Calculated properties

Task: estimate the MS-B86bl result for Cu₃VSe₃Te in No. 160.
Answer: theoretical smallest direct gap 1.242 eV

Task: estimate the DFT-r2SCAN result for Sr₃CaS₄ in No. 65.
Answer: enthalpy of formation -2.5 eV atom⁻¹

Task: estimate the DFT-r2SCAN result for ferroelectric lithium niobate (+1% biaxial strain parallel to (0001)) (remark: without LO-TO splitting).
Answer: highest-frequency Γ mode without LO–TO splitting 885 cm-1
When unstrained LiNbO3 (R-3) is measured, the highest zone-centre phonon is 738 cm⁻¹ (powder, Raman scattering).

Q: What does DFT (LDA) give for SrPt₃Ga₂ in No. 191?
A: The theoretical energy gap is 0.0 eV.

Q: What does DFT (LDA) give for Ba₂AuAs in No. 166 (remark: doubtful: it includes the strain energy of another functional's geometry)?
A: The enthalpy of formation is -0.8 eV atom⁻¹.

Task: estimate the rev-vdW-DF2 result for hexagonal Ni₃In (uniaxial [11̄00] strain of -2.4%, laterally clamped).
Answer: N(E) within ~0.2 eV of EF 1.131 states/eV per atom, spin polarisation in the vicinity of the Fermi level -37.87 % and maximum atom-resolved spin moment 0.185 Bohr magnetons

Task: estimate the DFT-r2SCAN result for CsSnGaCl₆ in No. 149.
Answer: effective mass of electrons 1.45 m_0

Q: What does PET-OMat-S (machine-learned potential) give for ZrRh₂Cu in No. 123?
A: The minimum optical phonon frequency ω_min at the Γ point (imaginary modes negative) is 138.4 cm-1.

Q: What does DFT (LDA) give for ZrPtCoAl in F-43m (remark: not the ground state)?
A: The N(E) within ~0.2 eV of EF is 0.855 states/eV per atom, the Fermi velocity averaged over the Fermi surface is 3.267 10⁵ m/s and the maximum atom-resolved spin moment is 0.049 Bohr magnetons.

Q: What does DFT-HSE06 give for SnPbGe4 in Imm2 (+2.25% shear strain between [010] and [100])?
A: The minimum optical phonon frequency ω_min at the Γ point (imaginary modes negative) is 35.16 cm-1.

Q: What does DFT (LDA) give for BaSrCuAs2 in Cmc21 (+4.5% shear strain between [001] and [010])?
A: The N(E) within ~0.2 eV of EF is 0.591 states/eV per atom, the strain energy is 3.243 meV/atom and the σ_shear is 0.897 GPa.

Q: What does HISS give for ZnScSe₂ in No. 166 (lattice fixed to that of MgScSe₂)?
A: The N(E) within ~0.2 eV of EF is 0.383 states/eV per atom and the Fermi velocity averaged over the Fermi surface is 4.157 10⁵ m/s.

Q: What does DFT-r2SCAN give for NiAs-type barium oxide?
A: The elastic stiffness coefficient c33 is 171.7 GPa, the elastic stiffness coefficient c44 is 24.11 GPa, the Poisson's ratio (Voigt–Reuss–Hill average) is 0.324, the longitudinal sound velocity vl (polycrystalline) is 4.303 km/s, the aggregate shear-wave velocity VS is 2.195 km/s and the elastic Debye temperature θD is 267.5 K.
Measurements on BaO (Fm-3m) find a Poisson's ratio of 0.297 (isotropic average of measured elastic constants). Measurements on BaO (rock salt, Fm-3m) find a longitudinal speed of sound of 4.523 km/s (298 K, adiabatic, Hill average of single-crystal constants, ultrasonic pulse), a transverse speed of sound of 2.473 km/s (280 K, adiabatic, Hill average of single-crystal constants, ultrasonic pulse) and a Debye temperature of 297 K (296 K, from elastic constants, Hill average of single-crystal constants).

Q: What does DFT-HSE06 give for Ba₂ZnTe₂F₂ in No. 115 (sheared by +3.38% between the [001] and [100] axes)?
A: The theoretical energy gap is 2.4 eV.

Task: estimate the HISS result for CsRb₂TlCl₆ in No. 146.
Answer: cell volume per atom 37 A^3/atom

Q: What does DFT-PBEsol give for CaMgSi₂Al in No. 119?
A: The in-plane ρ0 × λ (⊥ c) is 21.29 10⁻¹⁶ Ω m², the ρ0 × λ (∥ c) is 8.544 10⁻¹⁶ Ω m², the Poisson's ratio (Voigt–Reuss–Hill average) is 0.350, the longitudinal sound velocity vl (polycrystalline) is 6.130 km/s, the aggregate shear-wave velocity VS is 2.946 km/s and the elastic Debye temperature θD is 365.7 K.

Task: estimate the DFT-PBEsol result for corundum vanadium sesquioxide (-2% biaxial strain parallel to (101̄0)).
Answer: lattice constant c 13.94 Å, ρ_calc 5.410 g cm⁻³, average nearest-neighbour interatomic distance 1.928 Å, shortest O–neighbor distance in the first coordination shell 1.926 Å, longest O–X distance (X = first-shell neighbor) 2.009 Å and relative change in the (101̄0) interplanar spacing 2.324 %
Experimentally, unstrained V2O3 (R-3c) has a density of 4.843 g/cm³ (295.2 K). Experimentally, unstrained V2O3 (corundum, R-3c) has a = 4.952, c = 14.005 Å (298 K).

Q: What does DFT (LDA) give for Co3NiCu8 in P-3m1?
A: The N(E) within ~0.4 eV of EF is 0.819 states/eV per atom, the spin polarisation in the vicinity of the Fermi level is -51.59 % and the maximum atom-resolved spin moment is 1.552 Bohr magnetons.

Q: What does DFT (LDA) give for Ga₄P₃Sb in No. 38?
A: The cell volume per atom is 22 A^3/atom.

Task: estimate the DFT (LDA) result for Sr₂ZnSe₂F₂ in No. 115.
Answer: minimum optical phonon frequency ω_min at the Γ point (imaginary modes negative) 86.72 cm-1

Task: estimate the DFT-HSE06 result for CdZn4S3Te2 in R3m (-1.5% biaxial strain in the (11-20) plane).
Answer: relative change in the (112̄0) interplanar spacing 1.337 %

Task: estimate the DFT-r2SCAN result for BeAg₂SiTe₄ in No. 82.
Answer: mh* (harmonic average over directions) 0.273 m_0

Task: estimate the DFT-PBEsol result for Mg₆SO₃Se₂ in No. 1.
Answer: cell volume per atom 17 A^3/atom

Task: estimate the DFT-PBEsol result for KAlSiO₄ in No. 82.
Answer: enthalpy of formation -2.8 eV atom⁻¹
As measured, KAlSiO4 (kalsilite, P63) has a formation enthalpy of -2111.8 kJ/mol, or -3.1268 eV/atom (298 K).

Task: estimate the DFT-PBEsol result for LuIn₃GaN₅ in No. 160.
Answer: cell volume per atom 15 A^3/atom

Q: What does vdW-DF3-opt1 give for InAl₄PAs₄ in No. 160?
A: The cell volume per atom is 24 A^3/atom.

Q: What does DFT-PBEsol give for V₂Ru in No. 164 (lattice fixed to that of Ta₂Ru)?
A: The N(E) within ~0.2 eV of EF is 0.796 states/eV per atom, the direction-averaged Drude plasma frequency is 3.784 eV, the free-carrier plasma energy in the ab plane is 3.659 eV, the c-axis Drude plasma frequency is 4.021 eV, the direction-averaged ρλ is 14.04 10⁻¹⁶ Ω m² and the in-plane ρ0 × λ (⊥ c) is 14.84 10⁻¹⁶ Ω m².

Q: What does DFT (LDA) give for fluorite-type platinum dialuminide in No. 225 (-1.2% strain applied along the [001] axis) (remark: without LO-TO splitting)?
A: The highest-frequency Γ mode without LO–TO splitting is 314 cm-1.

Q: What does PBEsol+SOC give for GdNbO4 in I41/amd (on the lattice of GdVO4)?
A: The net magnetization is 1.2 Bohr magnetons per atom.

Task: estimate the DFT-HSE06 result for RbZn₄P₂Bi in No. 166 (lattice fixed to that of RbCd₄P₂Bi).
Answer: theoretical energy gap 0.0 eV

Q: What does DFT-PBEsol give for B₅PAs₂Sb₂ in No. 44?
A: The enthalpy of formation is 0.1 eV atom⁻¹.

Task: estimate the DFT-PBEsol result for iron chromium sulfide in No. 12 (-1.6% biaxial strain parallel to (001)).
Answer: minimum optical phonon frequency ω_min at the Γ point (imaginary modes negative) 157.0 cm-1